compound; space group; case; method; remark; result; experiment
rhombohedral PtY2Te; R3m, #160; (11-20)-oriented surface, 6.2 Å thick film; PET-OMAD-S (machine-learned potential); -; surface energy γ 1.03 J/m2; -
cation-ordered rock-salt trilithium niobate; -; -; HSE; -; "theoretical max. energy gap near E_F 5.653 eV; theoretical energy separation between the highest filled and lowest empty states 5.653 eV"; -
trigonal In4NP3; P3m1, #156; neutral V_P (site 1 of 3), 32-atom supercell; r²SCAN; -; "average nearest-neighbor outward relaxation at the defect site -0.150 angstrom; displacement d_max of the most displaced host atom 0.383 angstrom"; -
orthorhombic In3La5O; Fmmm, #69; Ge_In (9-fold site), 1-in-12 replacement; HISS; doubtful: the average over energy may be far from the value at the Fermi level itself, and can even change the other way; density of states N(E) averaged over approximately E_F ± 0.4 eV 0.587 states/eV per atom; -
AlB2-type vanadium diboride; P6/mmm, #191; -; MACE-MPA-0 (machine-learned potential); -; atomic volume 7.8 A^3/atom; volume 7.82 Å³/atom (diffraction)
tetragonal MoHf2Si2; P4/mbm, #127; -; PET-MAD-S 1.6 (machine-learned potential); -; "second-order elastic constant C44 127.4 GPa; Poisson's ratio (Voigt–Reuss–Hill average) 0.199; aggregate compressional wave velocity V_P 5.620 km s⁻¹; transverse sound velocity v_t of the polycrystalline aggregate 3.446 km s⁻¹; Debye characteristic temperature from elastic data 444.8 K"; -
monoclinic Sc3Te4; C2/m, #12; (001)-oriented surface, 12.6 Å thick film; r2SCAN+D3(BJ)-ATM; -; density of states N(E) averaged over approximately E_F ± 0.2 eV 0.521 states/eV per atom; -
orthorhombic Au2GeSb; Pmmn, #59; (001)-oriented surface, 14.8 Å thick film; MGGAC; doubtful; work function Φ 4.95 eV; -
cubic Sc7Y; Fm-3m, #225; Zr_Y, 1-in-4 replacement; r²SCAN; -; "a 9.363 angstrom; average nearest-neighbor distance at the 12-coordinate dopant site 3.234 angstrom; atomic volume change ΔΩ/Ω_0 -1.306 %"; -
trigonal Sn3Ge12Si; P3m1, #156; neutral F_i, 48 atoms per supercell, pure elements as reference; r2SCAN+D3(BJ)-ATM; -; defect formation enthalpy ΔH_f -2.61 eV; -
PtIr2Fe; -; (100) film, roughly 8 angstroms thick; MS-B86bl; -; net magnetization 0.92 μ_B/atom; -
Nb2Ta2VAl; C2/m; -; PET-MAD-S 1.6 (machine-learned potential); -; enthalpy of formation -0.03 eV atom⁻¹; -
tetragonal GaZnZr4; P4/mcc, #124; (101)-oriented surface, 4.1 Å thick film; HSE; -; density of states N(E) averaged over approximately E_F ± 0.2 eV 0.895 states/eV per atom; -
SbSe; C2/m; -; LDA; -; "density of states N(E) averaged over approximately E_F ± 0.2 eV 0.196 states/eV per atom; mean magnitude of the group velocity on the Fermi surface 4.626 10⁵ m/s"; -
tetragonal MgBa2F6; I4/mmm, #139; -; WC; doubtful; hole effective mass (harmonic mean over directions) 2.474 m_0; -
monoclinic AgGeTaO5; C2/c, #15; neutral V_Ag, 32-atom supercell; r2SCAN+rVV10; -; "net spin magnetic moment per cell 1 Bohr magnetons; largest local spin magnetic moment μ_spin 0.202 Bohr magnetons"; -
tetragonal AgPdSc; I4mm, #107; -; mBEEF; -; "density of states N(E) averaged over approximately E_F ± 0.2 eV 0.581 states/eV per atom; mean magnitude of the group velocity on the Fermi surface 4.479 10⁵ m/s"; -
monoclinic Al5Ni2Co2Ru; Cm, #8; Zn_Co (14-fold site), 1-in-6 replacement; GGA-PBEsol; -; "a 7.078 angstrom; length of lattice vector b 4.080 angstrom; c lattice constant 8.680 angstrom; average nearest-neighbor distance at the 14-coordinate dopant site 2.713 angstrom; atomic volume change ΔΩ/Ω_0 1.495 %"; -
orthorhombic AlGa2ScN4; Amm2, #38; neutral V_Al, 32-atom supercell; GGA-PBEsol; -; "net spin magnetic moment per cell 3 Bohr magnetons; largest local spin magnetic moment μ_spin 0.517 Bohr magnetons"; -
tetragonal ZnBeS2; I-42d, #122; (110)-oriented surface, 3.6 Å thick film; PET-OMat-S+D3(BJ) (machine-learned potential); -; surface energy γ 0.66 J/m2; -
trigonal Sn3Cu8Sc; P3m1, #156; neutral H_i, 36 atoms per supercell, pure elements as reference; GGA-PBEsol; -; defect formation enthalpy ΔH_f 0.03 eV; -
Ga4Te2SeS; -; neutral Ga vacancy (site 7 of 8) in a sheet, 32-atom cell, from the pure elements; r2SCAN+D3(BJ); doubtful: it includes the strain energy of another functional's geometry; defect formation enthalpy ΔH_f 2.85 eV; -
rhombohedral ZnAuMgBa; R3m, #160; (11-20)-oriented surface, 4.7 Å thick film; GGA-PBEsol; -; work function Φ 2.51 eV; -
orthorhombic CrSeI; Pmmn, #59; sheet, thickness 1 layer; rVV10; -; cleavage energy 0.33 J/m2; -
CaNi4Ga8; C2/m; Zn substituting for Ni, 1 in 8; GGA-PBEsol; -; substitution energy 1.04 eV; -
CuAuPd4; -; (110) film, thickness ≈ 12 Å, Li substituted for the outermost Au; AM05; -; density of states N(E) averaged over approximately E_F ± 0.2 eV 1.253 states/eV per atom; -
filled skutterudite Os4LaAs12; -; neutral V_As, 34 atoms per supercell, pure elements as reference; GGA-PBEsol; -; defect formation enthalpy ΔH_f 3.27 eV; -
CaMg6La; P-6m2; Ag substituting for Mg (site 1 of 2), 1 in 36; r²SCAN; doubtful: the cells may differ in a second way, such as a distortion that only some of them made, so their differences needn't come from the stated change; density of states N(E) averaged over approximately E_F ± 0.4 eV 0.629 states/eV per atom; -
trigonal Ta2LaBa3O9; P-3m1, #164; Nb_Ta, 1-in-6 replacement; r²SCAN; -; substitution energy 0.34 eV; -
monoclinic Sn2PdLa8; C2/m, #12; -; HSE; -; theoretical energy gap 0.00 eV; -
θ-CuAl2; -; Ta_Cu, 25% Ta-doped; LAK; -; density of states N(E) averaged over approximately E_F ± 0.4 eV 0.350 states/eV per atom; -
orthorhombic SnZnNbTi; Pmmm, #47; neutral V_Sn, 32-atom supercell; BEEF-vdW; -; density of states N(E) averaged over approximately E_F ± 0.4 eV 0.626 states/eV per atom; -